{"compound": "BaCuGe3", "space_group": "I4mm, tetragonal", "system": "point defect Sr_Ba, 1 in 5", "method": "r2SCAN meta-GGA", "density of states within about 0.4 eV of the Fermi level [states/eV per atom]": 0.252}
{"compound": "BaSrAgSb", "space_group": "F-43m, cubic", "system": "point defect Bi_Sb, 1 in 8", "method": "AM05", "remark": "doubtful: it includes the strain energy of another functional's geometry", "substitution energy [eV]": 0.22}
{"compound": "Hf2N2Se", "space_group": "P63/mmc", "method": "MS-PBEl", "hole mass (harmonic mean over directions) [m_e]": 0.396}
{"compound": "Pd6AuIn8", "space_group": "R-3, rhombohedral", "system": "neutral point defect V_Pd, 30-atom cell", "method": "r²SCAN+SOC", "density of states within about 0.4 eV of the Fermi level [states/eV per atom]": 0.364}
{"compound": "Mg2Ir5B2Ge", "space_group": "P4/mbm, tetragonal", "system": "point defect Sb_Ge, 1 in 4", "method": "GGA-PBEsol", "density of states within about 0.4 eV of the Fermi level [states/eV per atom]": 0.189}
{"compound": "MgZrPtAg", "space_group": "F-43m, cubic", "system": "point defect Ti_Zr, 1 in 8", "method": "r2SCAN meta-GGA", "density of states within about 0.4 eV of the Fermi level [states/eV per atom]": 0.608}
{"compound": "CoTeO3", "space_group": "Pnma, orthorhombic", "system": "(001) facet, 7.9 Å film", "method": "r2SCAN meta-GGA", "remark": "not the ground state", "surface energy [J/m2]": 0.64}
{"compound": "Pd5Sn", "space_group": "C2/m", "system": "In substituting for Pd (site 3 of 3), 1 in 30", "method": "HSE06 hybrid DFT", "density of states within about 0.4 eV of the Fermi level [states/eV per atom]": 0.368}
{"compound": "BaPtAuBi2", "space_group": "P21/m, monoclinic", "method": "PET-OMAD-S (machine-learned potential)", "volume [Å³/atom]": 26.6}
{"compound": "Al2S3", "space_group": "C2/m, monoclinic", "system": "neutral point defect Al_S (site 3 of 3), 60-atom cell", "method": "vdW-DF2", "calculated gap between filled and empty levels [eV]": 0.277}
{"compound": "Pt7Au2", "space_group": "P-31m", "system": "(0001) surface, 6.9 Å film", "method": "r2SCAN meta-GGA", "mean distance to the nearest neighbour [Å]": 2.763, "distance between the film's outermost nuclei [Å]": 4.674, "shortest distance between two atoms [Å]": 2.741}
{"compound": "Ge8S3SeTe4", "space_group": "P1, triclinic", "system": "neutral point defect V_Te (site 3 of 4), 32-atom cell", "method": "GGA-PBEsol", "mean outward shift of the defect site's first shell of neighbours [Å]": -0.437, "largest shift of a host atom [Å]": 2.222}
{"compound": "Ba2CaAl2P4", "space_group": "C2/m, monoclinic", "method": "HSE06 hybrid DFT", "formation energy [eV/atom]": -1.12}
{"compound": "TiRuAl2", "space_group": "F-43m, cubic", "system": "neutral point defect Ti_Ru, 32-atom cell", "method": "r2SCAN meta-GGA", "mean outward shift of the defect site's first shell of neighbours [Å]": 0.037, "largest shift of a host atom [Å]": 0.056}
{"compound": "Cu6HfZr2As6", "space_group": "P-31m, trigonal", "method": "PET-OMAD-S (machine-learned potential)", "formation energy [eV/atom]": -0.46}
{"compound": "Ba4Mg2RhCu", "space_group": "P-6m2, hexagonal", "system": "neutral point defect V_Cu, 32-atom cell, from the pure elements", "method": "GGA-PBEsol", "remark": "doubtful", "formation energy [eV]": 0.36}
{"compound": "CuGeAsSe", "space_group": "R3m, rhombohedral", "method": "PET-OMat-S (machine-learned potential)", "shear modulus (Hill average) [GPa]": 26.99, "Young's modulus (Hill average) [GPa]": 70.48, "elastic constant C11 [GPa]": 98.98, "elastic constant C12 [GPa]": 46.13, "elastic constant C13 [GPa]": 34.47, "elastic constant C33 [GPa]": 116.6}
{"compound": "GeSeTe", "space_group": "P21/m, monoclinic", "system": "two-dimensional structure, 1 layer", "method": "r²SCAN+rVV10", "ionization energy [eV]": 4.61}
{"compound": "Sr4P2ClBr", "space_group": "P2/m, monoclinic", "system": "point defect Ag_Sr (next to 1 Br, 2 Cl and 3 P), 1 in 16", "method": "r2SCAN meta-GGA", "lattice constant a [Å]": 7.744, "lattice constant b [Å]": 4.412, "lattice constant c [Å]": 7.615, "mean distance from the doped site to its 6 nearest neighbours [Å]": 2.922, "change in volume per atom [%]": -0.919}
{"compound": "Sc3Ru2Co", "space_group": "P4/mmm, tetragonal", "system": "(110) facet, 8.9 Å film", "method": "r²SCAN+rVV10", "remark": "doubtful: it includes the strain energy of another functional's geometry", "surface energy [J/m2]": 2.32}
{"compound": "hexagonal GaS", "method": "HSE06 hybrid DFT", "calculated widest gap near the Fermi level [eV]": 2.392, "calculated gap between filled and empty levels [eV]": 2.392, "measured": "band gap = 2.53 eV (beta polytype, hexagonal, 300 K, photomodulated reflectance)"}
{"compound": "ZrSn2Se6", "space_group": "P-3m1, trigonal", "system": "point defect Sb_Se (site 3 of 3), 1 in 24", "method": "rVV10", "substitution energy [eV]": 1.30}
{"compound": "BaLa2S4", "space_group": "Cmcm, orthorhombic", "system": "neutral point defect V_S (next to 3 La), 28-atom cell", "method": "r2SCAN meta-GGA", "mean outward shift of the defect site's first shell of neighbours [Å]": 0.116, "largest shift of a host atom [Å]": 0.179}
{"compound": "pyrite-type PdN2", "space_group": "Pa-3, cubic", "system": "point defect Co_Pd, 1 in 16", "method": "r2SCAN meta-GGA", "remark": "doubtful", "substitution energy [eV]": -0.01}